ordered Hf0.5Ti0.5N (space group No. 164), C-for-N substitution (C_N), x_C = 5.56% / r2SCAN / DOS within ~0.4 eV of E_F 0.336 states/eV per atom
ordered Zr0.5Ti0.5O2 (space group No. 119), (100) facet, 7.8-Å-thick slab / PBE / ionization potential (IP) 6.81 eV
Nb2WMo2 (space group No. 166), (0001) facet, 4.6-Å-thick slab / optB86b-vdW / workfunction 3.81 eV
NaIn3 (space group No. 225) / PET-OMat-S (machine-learned potential) / Voigt–Reuss–Hill shear modulus 4.21 GPa / Hill Young's modulus E_H 12.13 GPa / Poisson's ratio (Hill) 0.439
ordered Hf0.5Zr0.5O2 (space group No. 115), Bi-for-Zr substitution (Bi_Zr), 1 of 4 replaced / PW91 / net magnetic moment of the simulation cell (spin only) 1 μ_B / highest spin moment of any atom 0.160 μ_B
wolframite-type ScTaO4, (010) facet, 17.0-Å-thick slab / B3LYP / computed minimum direct band gap 5.990 eV
CaCH2O3Cl (space group C2/m) / PBE+D3(BJ) / computed largest energy gap near the Fermi level 3.558 eV / computed electronic gap between occupied and empty levels 3.558 eV
Sb2Te3 (space group No. 166), two-dimensional structure, thickness of 3 layers / RPBE+D3 / ionization potential (IP) 4.46 eV
O3-KCrS2, (11-20) facet, 5.4-Å-thick slab / LDA / magnetization M 0.50 μB/atom
SnSe2O6 (space group No. 205) / r2SCAN / a 8.232 angstrom [experimental value: a = 8.172 Å (single crystal, single-crystal X-ray diffraction)]
ordered In0.5Sc0.5N (space group No. 156), (11-20) facet, 7.1-Å-thick slab / PBEsol / computed minimum direct band gap 1.480 eV
IrPtSi2 (space group Pmc21) / PET-OMAD-S (machine-learned potential) / bulk modulus 202 GPa